DFT results

With r²SCAN, we obtain for Na2Lu4Si8PN17 [Cm] a density of 5.46 g/cm³ and an energy above competing phases of 25 meV/atom.

With r2SCAN+U+rVV10, we obtain for rhombohedral AlVO3 [R-3] an energy of formation of -2.94 eV/atom.

Calculations on monoclinic CaLaN3 [Cm] with r²SCAN yield a shear modulus of 48 GPa and a Young's modulus of 123 GPa.

With r²SCAN, we obtain for the (311) surface of cubic RbBaScMoO6 [F-43m] (remark: may be polar) a surface energy of 1.09 J/m2.

Calculations on monoclinic Mg3Co2O6 [C2/m] with r2SCAN+U yield a volume of 9.2 Å³/atom.

Calculations on monoclinic ScTi2O5 [Cc] with r2SCAN+U yield a calculated band gap of 0.71 eV.

Calculations on triclinic Si3S5 [P-1] with HSE06 yield a calculated least direct gap of 2.97 eV.

With HSE06, we obtain for KPb14RuO16 [P4mm] a calculated band gap of 2.37 eV.

Calculations on hexagonal BaV2WO6 [P-62m] with r²SCAN yield a net moment of 0.00 μB/atom.

With r²SCAN, we obtain for orthorhombic lithium metasilicate [Cmc21] a shear modulus of 55 GPa and a Young's modulus of 135 GPa.

Calculations on tetragonal Nb5Ge3 [I4/mcm] with r²SCAN yield a bulk modulus of 190 GPa.

With r²SCAN, we obtain for LiAlGe2N4 [Pc] an energy of formation of -0.76 eV/atom.

With r²SCAN, we obtain for Li2Cu2HgZnSn2S8 [P-4] a bulk modulus of 55 GPa.

Calculations on the (100) surface of tetragonal Ge2SiO6 [P42/mnm] with r²SCAN yield a surface energy of 1.20 J/m2.

Calculations on hexagonal magnesium boron nitride with HSE06 yield a calculated band gap of 2.59 eV.

Calculations on the (11-1) surface of monoclinic Y5Ta2O12 [C2/m] with r2SCAN+rVV10 yield a work function of 2.85 eV.

Calculations on orthorhombic BaTa2Se4 [Pbcn] with HSE06 yield a calculated least direct gap of 0.94 eV and a calculated band gap with spin-orbit coupling of 0.74 eV.

Calculations on the (11-20) surface of rhombohedral Sc2HfTaOs4 [R-3m] with r²SCAN yield a surface energy of 2.83 J/m2.

With r2SCAN+rVV10, we obtain for the (103) surface of tetragonal Ta2ReAu2 [I4/mmm] a surface energy of 2.59 J/m2.

Calculations on tetragonal Sr4As2O [I4/mmm] with r²SCAN yield a shear modulus of 36 GPa and a Young's modulus of 87 GPa.

With r²SCAN, we obtain for tetragonal lithium borocarbide [I41md] a calculated band gap of 0.00 eV.

With HSE06, we obtain for cubic MgSeO4·3H2O [P213] a calculated least direct gap of 6.19 eV.

Calculations on Ga replacing Be in orthorhombic Be3WN4 [Pmn21] with the study of a defect in HSE06 (on r2SCAN's structures) yield a Ga's donor level below the conduction-band bottom, by HSE06 of 0.30 eV and a defect's deepest level by HSE06, from the nearer band edge of 0.30 eV.

Calculations on monoclinic MnTa15O41 [C2] with HSE06 yield a calculated least direct gap of 0.79 eV.

Calculations on monoclinic Li3Zn4NbS8 [P2] with r²SCAN yield a density of 3.20 g/cm³, an energy above competing phases of 88 meV/atom and a cohesive energy of 3.62 eV/atom.

Calculations on triclinic NaAlSiTeSe2S [P1] with r2SCAN+rVV10 yield a density of 3.45 g/cm³, an energy above competing phases of 24 meV/atom and a cohesive energy of 3.82 eV/atom.

Calculations on hexagonal zinc telluride [P63mc] with r2SCAN+rVV10 yield a volume of 28.1 Å³/atom. In the lab, ZnTe (P63mc) shows a volume of 27.59 Å³/atom (diffraction).

Calculations on the (011) surface of monoclinic Ge8Se7S [Cc] with r2SCAN+rVV10 yield a surface energy of 0.42 J/m2.

Calculations on the (01-13) surface of trigonal AgTe [P-3m1] with r2SCAN+D4 yield a work function of 4.97 eV.

Calculations on IrO3 [Im-3] with r²SCAN yield a density of 8.67 g/cm³, an energy above competing phases of 189 meV/atom, a cohesive energy of 4.44 eV/atom and a states at Fermi level of 0.50 per eV per atom.

With r²SCAN, we obtain for rhombohedral Tc3C2 [R-3m] a volume of 10.7 Å³/atom.

With r2SCAN+rVV10, we obtain for triclinic Sr2Ca3V3O13 [P-1] a bulk modulus of 83 GPa.